Calculated properties

1. calcium tantalum oxide CaTa2O4 (#63): r2SCAN meta-GGA crystallographic density D_x 9.25 g/cm3, E_compound − E_competing phases 361 meV atom⁻¹, atomization energy per atom 6.77 eV/atom, D(E_F) 0.28 per eV per atom
2. Ta3NbNi12 intermetallic (#123): r2SCAN meta-GGA calculated bandgap 0.00 eV
3. hafnium zirconium nitride HfZr2N4 (#122), (3 1 2) surface: r2SCAN meta-GGA surface energy per unit area 2.01 J m-2
4. HgSCl (0001) (#164): r²SCAN+rVV10 (remark: about 1.8 eV less on a face of like energy; the crystal distorts in a learned potential) semilocal ionization energy 7.80 eV, CBM depth below vacuum (semi-local functional) 7.00 eV
5. VRu3 (P-3m1): r2SCAN meta-GGA (remark: the magnetic order is undecided) net magnetization 0.00 Bohr magnetons per atom
6. Cu4Be (I4/m): r2SCAN meta-GGA net magnetization 0.00 Bohr magnetons per atom
7. strontium platinum phosphide SrPt4P6 (#12): r2SCAN meta-GGA volume 17.7 A^3/atom
8. AlO(OH) (Pmn21): r2SCAN meta-GGA incompressibility 175 GPa [measured: bulk modulus 162.9 GPa (single crystal, Brillouin scattering)]
9. zinc beryllium telluride ZnBe3Te4 (#215): r2SCAN meta-GGA crystallographic density D_x 5.19 g/cm3, E_compound − E_competing phases 17 meV atom⁻¹, atomization energy per atom 3.22 eV/atom
10. Ti4Co9Al3 intermetallic (#123): r2SCAN meta-GGA (remark: the magnetic order is undecided) net magnetization 0.55 Bohr magnetons per atom
11. SmY3Ti4O14 (R-3m), ion: O, by: vacancy, directions: 3: a learned potential (on structures that it relaxed and DFT didn't) E_m(V_O) for 3D percolation (MLIP) 0.57 eV
12. titanium cadmium thallium boride Ti3CdTlB4 (#156): r2SCAN meta-GGA net magnetization 0.00 Bohr magnetons per atom
13. TeSe2 (#5): r2SCAN meta-GGA net magnetization 0.00 Bohr magnetons per atom
14. MgCdGe2N4 (#7): HSE06 hybrid DFT calculated bandgap 3.01 eV
15. stibiotantalite (TaSbO4): HSE06 hybrid DFT calculated bandgap 4.18 eV [measured: band gap 3.7 eV (powder, diffuse reflectance)]
16. lithium indium hafnium sulfide LiInHfS4 (#91), (0 0 1) surface: r²SCAN+rVV10 surface energy per unit area 0.64 J m-2
17. Fe3Rh intermetallic (#129): r2SCAN meta-GGA (remark: the magnetic order is undecided) net magnetization 2.34 Bohr magnetons per atom [measured: Fe0.75Rh0.25 (alloy): saturation moment per atom 2.39 μB (0 K)]
18. LiZr2TaC2O2 (0001) (#166): GGA-PBEsol work function 1.42 eV
19. strontium bismuth oxide Sr4Bi2O (#14): r2SCAN meta-GGA net magnetization 0.00 Bohr magnetons per atom
20. CoNi2 intermetallic (#166), (0001) surface, slab: large: BEEF-vdW, on RPBE's structures energy of adsorption E_ad of oxygen at the BEEF-vdW level 0.36 eV
21. Be2Al3As3Te2 (#44): r2SCAN meta-GGA incompressibility 68 GPa
22. Be2GeSiP4 (I-4): r2SCAN meta-GGA crystallographic density D_x 2.95 g/cm3, E_compound − E_competing phases 1 meV atom⁻¹, atomization energy per atom 4.11 eV/atom
23. radium cerium osmium oxide Ra2CeOsO6 (#225): r²SCAN+U largest atomic magnetic moment 1.01 Bohr magnetons, saturation magnetization 0.00 T, min(E_non-FM) − E_FM -14 meV per magnetic atom
24. In2TeSe (P-6m2), (10-15) surface: r²SCAN+rVV10 surface energy per unit area 0.45 J m-2
25. NaSr2YCu2Zn2 (#187): r²SCAN+rVV10 area-averaged γ of the equilibrium crystal shape (ECS) 0.52 J m-2, Wulff area fraction of the main facet family 54 %, Wulff shape flatness 2.78, equilibrium crystal shape (ECS) elongation 1, sphericity Ψ of the equilibrium particle shape 0.79, formation energy of a 5 nm nanoparticle -0.030 eV/atom
26. CuAl intermetallic (#221): r2SCAN meta-GGA crystallographic density D_x 5.84 g/cm3, E_compound − E_competing phases 69 meV atom⁻¹, atomization energy per atom 3.92 eV/atom, D(E_F) 0.26 per eV per atom [measured: CuAl (body-centered orthorhombic): density 5.13 g/cm³]
27. K2PdTe2 (Immm): r²SCAN+rVV10 crystallographic density D_x 4.57 g/cm3, E_compound − E_competing phases -33 meV atom⁻¹, atomization energy per atom 3.18 eV/atom
28. Al3S4Cl (#5), Be dopant on an Al site (BeAl): r²SCAN, against HSE06's band edges E_C − E_D 2.78 eV
29. lanthanum protactinium oxide LaPaO4 (#141), (1 1 1) surface: GGA-PBEsol surface energy per unit area 0.87 J m-2
30. WMoSe2S2 (#187): r²SCAN+rVV10 incompressibility 54 GPa
31. Zn4SeS3 (#215): r²SCAN+rVV10 net magnetization 0.00 Bohr magnetons per atom
32. FeCo3 (Pm-3m): r2SCAN meta-GGA incompressibility 202 GPa